Calculations on HfZrNb2N4 [P-6m2] (using the HfTaNb2N4 cell parameters) with PBEsol yield a computed Eg of 0.00 eV.

With PBEsol+SOC, we obtain for hcp lanthanum (biaxial ε∥ = -2.25%, (10-10) plane) a computed Eg of 0.00 eV. Measurements on unstrained La (phase not stated) find a band gap of 0 eV (a metal, no gap).

Calculations on wurtzite aluminium phosphide [P6_3mc] with GLLB-SC yield a computed Eg of 3.29 eV. In the lab, AlP (phase not stated) shows a band gap of 2.45 eV (approximate).

Calculations on TiSiC2 [P3m1] with PBEsol0 yield a computed Eg of 2.28 eV.

Calculations on hexagonal lanthanum(III) oxide (-2.4% uniaxial strain parallel to [0001]) with PBE0@PBE yield a computed Eg of 6.34 eV. As measured, unstrained La2O3 (P-3m1) has a band gap of 5.5 eV (optical edge).

With HSE06, we obtain for NaCl-type lithium hydride a computed Eg of 4.03 eV.

Calculations on scheelite-type lead(II) tungstate [I4_1/a] with HSE06 yield a computed Eg of 4.15 eV. Experiment gives PbWO4 (I41/a) a band gap of 3.9 eV (scheelite).

Calculations on SrGaSnH [P3m1] with HSE06@PBE yield a computed Eg of 0.95 eV.